Simulation summary

We ran rSCAN on SrInMnO4 (space group I4mm) (remark: not the ground state; doubtful: it includes the strain energy of another functional's geometry) and found that its ΔH_f is -2.14 eV per atom.
When Li4Fe3NiO8 (space group R-3m) ((0001) plane strained biaxially by -3.6%, remaining dimensions unchanged) is calculated with DFT-PBEsol (remark: doubtful), the total magnetic moment per atom is 0.30 μB/atom.
When BaCa2S3 (space group P-3m1) (fixed BaSr2S3 cell) is calculated with DFT-PBEsol, the calculated minimum vertical band gap is 2.630 eV.
We ran EAM (force field) on Zr2Al (space group I4/mcm) and found that its average volume per atom is 21.4 Å³/atom.
When Al3PAsSb (space group P3m1) is calculated with DFT-PBE, the cell parameter a is 4.113 Å, the c is 10.11 Å, the crystallographic density D_x is 3.460 g/cm^3, the mean nearest-neighbor separation is 2.473 Å, the shortest Sb nearest-neighbour distance is 2.602 Å and the longest Sb bond length in the first coordination shell is 2.678 Å.
We ran rev-vdW-DF2 on CrTe2 (space group Pa-3) and found that its crystallographic density D_x is 7.164 g/cm^3, its mean nearest-neighbor separation is 2.711 Å, its cell parameter a is 6.579 Å and its minimum distance from Cr to any other atom is 2.711 Å.
We ran DFT-PBEsol on hcp Ag (space group P63/mmc) (hexagonal close-packed starting structure) and found that its average volume per atom is 16.7 Å³/atom. Experiment gives it a volume of 17.81 Å³/atom (diffraction).
We ran PW91 on TiWAl4 (space group Amm2) and found that its ΔH_f is -0.24 eV per atom.
We ran DFT-PBEsol on Pt4Ni4Ge3Si5 (space group Pm) and found that its shortest Ni nearest-neighbour distance is 2.299 Å and its longest Ni bond length in the first coordination shell is 2.899 Å.
When Mn6ZnSnC2 (space group P4/mmm) (+3.6% uniaxial deformation along [100], cell otherwise fixed) is calculated with DFT-PBEsol, the total magnetic moment per atom is 0.89 μB/atom. As measured, unstrained MnSn0.166667Zn0.166667C0.333333 (alloy, Pm-3m) has a saturation moment per atom of 0.192 μB (1.8 K, isothermal magnetization M(H)).
When Mg2ZnPAs (space group P3m1) is calculated with DFT-PBE, the harmonic mean of the directional hole effective masses is 0.184 m_e.
We ran DFT (r2SCAN) on Hf3ZrNb2N6 (space group P3m1) and found that its cell parameter a is 3.176 Å, its c is 15.58 Å, its crystallographic density D_x is 10.94 g/cm^3, its mean nearest-neighbor separation is 2.227 Å, its shortest Hf nearest-neighbour distance is 2.197 Å and its longest Hf bond length in the first coordination shell is 2.278 Å.
We ran DFT-PBE on AlGa2N3 (space group P3m1) and found that its average volume per atom is 11.4 Å³/atom.
When CoPdSi (space group P-62m) (treated as non-magnetic) is calculated with DFT (LDA), the average volume per atom is 11.9 Å³/atom.
When TiMoRu2N2 (space group P4mm) is calculated with DFT (LDA), the D(E) averaged from about 0.2 eV below to about 0.2 eV above E_F is 0.774 states/eV per atom.
When Zr2TiPtSi4 (space group Pm) is calculated with DFT-PBEsol, the average volume per atom is 16.1 Å³/atom.
We ran rev-vdW-DF2 on SbGaSe2Te (space group Cm) and found that its cell parameter a is 19.08 Å, its lattice constant b is 3.976 Å, its c is 6.981 Å, its crystallographic density D_x is 6.027 g/cm^3, its mean nearest-neighbor separation is 2.743 Å and its cell angle beta (conventional cell) is 96.78 deg.
We ran DFT (r2SCAN) on RuMoSi4 (space group P4/mmm) and found that its ΔH_f is -0.22 eV per atom.
We ran PET-MAD-S 1.6 (machine-learned potential) on TiPdSi2 (space group Pmn21) (uniaxially strained by +1% along [001]) and found that its average volume per atom is 14.3 Å³/atom.
When HfTiN2 (space group P-6m2) is calculated with optB88-vdW, the ΔH_f is -1.98 eV per atom.
We ran DFT-PBEsol on Sn3GeO8 (space group C2/m) (-1.5% biaxial strain in the (001) plane) and found that its calculated minimum vertical band gap is 1.116 eV.
When TiNbN2 (space group P-6m2) is calculated with DFT-PBE, the D(E) averaged from about 0.2 eV below to about 0.2 eV above E_F is 0.472 states/eV per atom and the mean magnitude of the group velocity on the Fermi surface is 3.591 10⁵ m/s.
We ran DFT-PBE on ZrO2 (space group P42/nmc) and found that its total (electronic + ionic) dielectric constant is 92.2. When ZrO2 (P42/nmc) is measured, the static permittivity is 26 (tetragonal, ceramic, 298 K, at 100 kHz).
We ran DFT-PBEsol on GaAl3N4 (space group P-4m2) (-3.6% biaxial strain in the (110) plane) and found that its average volume per atom is 10.3 Å³/atom.
We ran DFT-PBE on NbAg3 (space group Pm-3m) (fixed VAg3 cell) and found that its D(E) averaged from about 0.2 eV below to about 0.2 eV above E_F is 2.160 states/eV per atom and its mean magnitude of the group velocity on the Fermi surface is 1.778 10⁵ m/s.
When MoReTe4 (space group P-6m2) is calculated with DFT-PBE, the total magnetic moment per atom is 0.09 μB/atom.
We ran PET-OMat-S+D3(BJ) (machine-learned potential) on BaSrZn2O2S2 (space group Amm2) (-0.75% (001) biaxial strain) and found that its strain energy is 0.892 meV per atom and its average of the two in-plane principal stresses (tension taken as positive) is -1.019 GPa.
We ran DFT-PBEsol on BiSb (space group F-43m) and found that its crystallographic density D_x is 6.367 g/cm^3, its mean nearest-neighbor separation is 3.037 Å, its cell parameter a is 7.014 Å and its minimum distance from Bi to any other atom is 3.037 Å. When BiSb (R-3m) is measured, the density is 8.392 g/cm³ (284.15 K, specific gravity of Bi-Sb alloy).
When AlB2-type HoB2 is calculated with PBE+U, the total magnetic moment per atom is 1.36 μB/atom. As measured, HoB2 (P6/mmm) has a saturation moment per atom of 3.003 μB (single crystal, 2 K, SQUID magnetization at 5 T along the easy axis).
When RuIrGeSi (space group P4mm) is calculated with SevenNet-0 (machine-learned potential) (remark: doubtful: it relaxed to a cell whose proportions differ from the given one's by over 8%), the ΔH_f is -0.43 eV per atom.
When HfSnSi2O8 (space group I-4m2) is calculated with SevenNet-l3i5 (machine-learned potential), the second-order elastic constant C44 is 84.10 GPa, the ν (Hill average) is 0.304, the v_L (polycrystal) is 7.291 km s⁻¹, the transverse sound velocity v_t of the polycrystalline aggregate is 3.869 km s⁻¹ and the Debye temperature derived from elastic moduli is 578.9 K.
We ran DFT-PBEsol on Ge2N2O (space group Cmc21) (-3.6% (100) biaxial strain) and found that its average volume per atom is 13.2 Å³/atom. In the lab, unstrained Ge2N2O (Cmc21) shows a volume of 13.68 Å³/atom (diffraction).